Computed values

| Formula | Space group | Theory | Mean atomic volume [Å^3/atom] | experimental value |
|---|---|---|---|---|
| Ti3Te | Pm-3m | GGA-PBEsol | 17.0 | - |
| PbCl2-type EuCl2 | - | r2SCAN+rVV10 | 24.5 | - |
| NH4InBr2 | P-4m2, no. 115 | r2SCAN+rVV10 | 15.5 | - |
| Li7Sr2Pt | R3m | r2SCAN meta-GGA | 24.7 | - |
| PtP2 | C2/c | r2SCAN meta-GGA | 16.9 | PtP2 (Pa-3): volume = 15.40 Å³/atom (diffraction) |
| Ir4Rh5Ti | R-3m, no. 166 | r2SCAN meta-GGA | 14.0 | - |
| AuTlSe | P4/nmm, no. 129 | r2SCAN+rVV10 | 24.3 | - |
| BeNiBaP2 | I-4m2, no. 119 | GGA-PBEsol | 17.3 | - |
| Pt4Mg2Si | P4/mmm, no. 123 | r2SCAN meta-GGA | 15.5 | - |
| V2NbTlO8 | Pc, no. 7 | r2SCAN meta-GGA | 16.2 | - |
| Y2Zn17 | R-3m | r2SCAN meta-GGA | 15.4 | volume = 16.07 Å³/atom (diffraction) |
| AlTh3Br3 | Pm-3m | GGA-PBEsol | 29.9 | - |
| AlGePo | R-3m, no. 166 | r2SCAN+rVV10 | 29.6 | - |
| In4Pd4Ca3 | I-43m, no. 217 | r2SCAN meta-GGA | 24.2 | - |
| WC-type HfS | - | r2SCAN meta-GGA | 17.1 | - |
| ordered CuGaTe1.5S0.5 | C2, no. 5 | r2SCAN meta-GGA | 24.9 | - |